## AlB2-type TiB2 (P6/mmm)
r²SCAN results
density: 4.504 g/cm3
mean nearest-neighbour distance: 1.958 Å
lattice parameter a: 3.027 Å
unit-cell edge length c: 3.228 Å
Ti-site bond length averaged over the 12 nearest neighbours: 2.379 Å
lab value: density 4.48 g/cm³ (fiber), a = 3.032, c = 3.222 Å (hexagonal)

## VPt₃ (No. 194)
r²SCAN results
density: 17.93 g/cm3
mean nearest-neighbour distance: 2.716 Å
lattice parameter a: 5.505 Å
unit-cell edge length c: 4.489 Å
minimum distance from Pt to any other atom: 2.709 Å

## BaRh2Sb2 (I4/mmm)
r²SCAN results
density: 7.787 g/cm3
mean nearest-neighbour distance: 2.797 Å
lattice parameter a: 4.301 Å
unit-cell edge length c: 13.53 Å
Sb-site bond length averaged over the 4 nearest neighbours: 2.596 Å

## A15 Nb₃Au, under uniaxial strain of +1.5% in the [001] direction
r²SCAN results
density: 11.06 g/cm3
mean nearest-neighbour distance: 2.679 Å
shortest center-to-vertex distance in the Au coordination polyhedron: 2.908 Å
longest Au–neighbour distance in the first coordination sphere: 2.944 Å
mean strain normal to the load axis: -0.362 %

## SrCaS₂O₈ (No. 148)
r²SCAN results
density: 3.443 g/cm3
mean nearest-neighbour distance: 1.659 Å
lattice parameter a: 4.959 Å
unit-cell edge length c: 21.73 Å
Ca-site bond length averaged over the 6 nearest neighbours: 2.376 Å

## VGaF₃ (No. 221), +1% biaxial strain parallel to (001)
HSE results
density: 4.077 g/cm3
mean nearest-neighbour distance: 2.251 Å
shortest center-to-vertex distance in the F coordination polyhedron: 2.064 Å
longest F–neighbour distance in the first coordination sphere: 2.094 Å
strain along the (001) plane normal: -0.441 %

## Ca₃ScNP₂ (No. 71)
r²SCAN results
density: 2.757 g/cm3
mean nearest-neighbour distance: 2.498 Å
lattice parameter a: 4.337 Å
cell length b: 4.511 Å
unit-cell edge length c: 14.85 Å
Sc-site bond length averaged over the 2 nearest neighbours: 2.168 Å

## KNaBeGeBr₆ (No. 146)
r²SCAN results
density: 3.131 g/cm3
mean nearest-neighbour distance: 2.466 Å
lattice parameter a: 7.183 Å
unit-cell edge length c: 22.19 Å
average Br-site bond length (first coordination sphere): 2.300 Å

## Sc₄Au₃Zn (No. 123)
GGA-PBEsol results
density: 9.309 g/cm3
mean nearest-neighbour distance: 2.884 Å
lattice parameter a: 3.347 Å
unit-cell edge length c: 13.32 Å
Au-site bond length averaged over the 8 nearest neighbours: 2.902 Å

## cubic barium silicide, -0.75% biaxial strain parallel to (001)
r²SCAN results
density: 4.242 g/cm3
mean nearest-neighbour distance: 2.750 Å
shortest center-to-vertex distance in the Si coordination polyhedron: 2.439 Å
longest Si–neighbour distance in the first coordination sphere: 2.445 Å
strain along the (001) plane normal: 0.619 %
lab value: unstrained BaSi2 (orthorhombic BaSi2 type, Pnma): density 3.68 g/cm³

## In₂SSe₂ (No. 160)
r2SCAN+D3(BJ) results
density: 5.720 g/cm3
mean nearest-neighbour distance: 2.653 Å
lattice parameter a: 3.904 Å
unit-cell edge length c: 27.69 Å
In-site bond length averaged over the 6 nearest neighbours: 2.756 Å

## MgSiSbAs (No. 24)
r²SCAN results
density: 3.883 g/cm3
mean nearest-neighbour distance: 2.502 Å
lattice parameter a: 6.074 Å
cell length b: 6.216 Å
unit-cell edge length c: 11.29 Å
Mg-site bond length averaged over the 4 nearest neighbours: 2.721 Å

## rhodium dinitride (No. 58)
r²SCAN results
density: 7.882 g/cm3
mean nearest-neighbour distance: 1.561 Å
lattice parameter a: 4.016 Å
cell length b: 4.868 Å
unit-cell edge length c: 2.822 Å
Rh-site bond length averaged over the 6 nearest neighbours: 2.097 Å
lab value: a = 3.982, b = 4.858, c = 2.834 Å (on the paper's own axes)

## Mg3S2Se (Cm)
HSE results
density: 2.512 g/cm3
mean nearest-neighbour distance: 2.467 Å
lattice parameter a: 7.042 Å
cell length b: 12.20 Å
unit-cell edge length c: 7.046 Å
interaxial angle β in the conventional cell: 109.4 °

## TaTi3C4 (Pm-3m)
r²SCAN results
density: 7.407 g/cm3
mean nearest-neighbour distance: 2.186 Å
lattice parameter a: 4.371 Å
Ti-site bond length averaged over the 6 nearest neighbours: 2.186 Å

## RhPdNi₂Sn₂ (No. 99)
r²SCAN results
density: 10.02 g/cm3
mean nearest-neighbour distance: 2.571 Å
lattice parameter a: 3.760 Å
unit-cell edge length c: 6.615 Å
Sn-site bond length averaged over the 9 nearest neighbours: 2.630 Å

## SrBi₄O₆Br₂ (No. 139)
r2SCAN+D3(BJ) results
density: 7.930 g/cm3
mean nearest-neighbour distance: 2.409 Å
lattice parameter a: 3.939 Å
unit-cell edge length c: 31.82 Å
Sr-site bond length averaged over the 8 nearest neighbours: 2.554 Å

## SrCaCoMoO₆ (No. 85)
r²SCAN results
density: 5.297 g/cm3
mean nearest-neighbour distance: 2.046 Å
lattice parameter a: 5.417 Å
unit-cell edge length c: 8.089 Å

## gallium monoarsenide (No. 194)
r²SCAN results
density: 6.285 g/cm3
mean nearest-neighbour distance: 2.674 Å
lattice parameter a: 3.737 Å
unit-cell edge length c: 6.318 Å
Ga-site bond length averaged over the 6 nearest neighbours: 2.674 Å
lab value: GaAs (zincblende, F-43m): density 5.32 g/cm³ (300 K)

## Nb₄Ni₃ (No. 191)
r²SCAN results
density: 8.896 g/cm3
mean nearest-neighbour distance: 2.548 Å
lattice parameter a: 4.890 Å
unit-cell edge length c: 4.938 Å
Ni-site bond length averaged over the 12 nearest neighbours: 2.679 Å

## CuInSn (No. 216), under uniaxial strain of +2% in the [100] direction
r²SCAN results
density: 7.651 g/cm3
mean nearest-neighbour distance: 2.739 Å
shortest center-to-vertex distance in the Cu coordination polyhedron: 2.738 Å
longest Cu–neighbour distance in the first coordination sphere: 2.776 Å

## Sr₂PbO₂S₂ (No. 12)
r²SCAN results
density: 5.409 g/cm3
mean nearest-neighbour distance: 2.373 Å
lattice parameter a: 12.33 Å
cell length b: 3.916 Å
unit-cell edge length c: 7.131 Å
interaxial angle β in the conventional cell: 121.4 °

## Hf₄Co₂NiIr (No. 25)
r²SCAN results
density: 13.87 g/cm3
mean nearest-neighbour distance: 2.626 Å
lattice parameter a: 3.155 Å
cell length b: 4.221 Å
unit-cell edge length c: 19.48 Å
Ir-site bond length averaged over the 9 nearest neighbours: 2.734 Å

## C₆H₂₂Br₄N₂Sn (No. 2)
r2SCAN+D3(BJ) results
density: 2.341 g/cm3
mean nearest-neighbour distance: 1.248 Å
lattice parameter a: 6.771 Å
cell length b: 7.518 Å
unit-cell edge length c: 8.357 Å
average Br-site bond length (first coordination sphere): 2.317 Å

## MoIrRu₃Ni₃ (No. 115)
GGA-PBEsol results
density: 12.63 g/cm3
mean nearest-neighbour distance: 2.593 Å
lattice parameter a: 3.669 Å
unit-cell edge length c: 7.496 Å
Ru-site bond length averaged over the 12 nearest neighbours: 2.617 Å

## C₃H₆Te (No. 14)
r2SCAN+D3(BJ) results
density: 2.543 g/cm3
mean nearest-neighbour distance: 1.183 Å
lattice parameter a: 10.38 Å
cell length b: 3.837 Å
unit-cell edge length c: 11.71 Å
interaxial angle β in the conventional cell: 108.3 °

## Ge₆PbTe₈ (No. 148)
r2SCAN+rVV10 results
density: 6.002 g/cm3
mean nearest-neighbour distance: 2.758 Å
lattice parameter a: 10.18 Å
unit-cell edge length c: 15.40 Å
Pb-site bond length averaged over the 6 nearest neighbours: 3.218 Å

## Ta₃Al₄ (No. 139)
r²SCAN results
density: 9.186 g/cm3
mean nearest-neighbour distance: 2.760 Å
lattice parameter a: 3.306 Å
unit-cell edge length c: 21.53 Å
Ta-site bond length averaged over the 14 nearest neighbours: 2.979 Å

## Au₄Ag₂Li₃ (No. 12)
GGA-PBEsol results
density: 11.96 g/cm3
mean nearest-neighbour distance: 2.759 Å
lattice parameter a: 11.93 Å
cell length b: 3.974 Å
unit-cell edge length c: 6.321 Å
interaxial angle β in the conventional cell: 108.2 °

## SrOsFeSe6 (P-31m)
GGA-PBEsol results
remark: not the ground state
density: 6.798 g/cm3
mean nearest-neighbour distance: 2.488 Å
lattice parameter a: 6.547 Å
unit-cell edge length c: 10.63 Å
Se-site bond length averaged over the 2 nearest neighbours: 2.417 Å

## UNi5Si3 (P4/mmm)
GGA-PBEsol results
density: 8.964 g/cm3
mean nearest-neighbour distance: 2.384 Å
lattice parameter a: 3.900 Å
unit-cell edge length c: 7.498 Å
average Ni-site bond length (first coordination sphere): 2.421 Å

## Cr3Au (Pm-3n)
r²SCAN results
density: 11.40 g/cm3
mean nearest-neighbour distance: 2.411 Å
lattice parameter a: 4.684 Å
Cr-site bond length averaged over the 14 nearest neighbours: 2.722 Å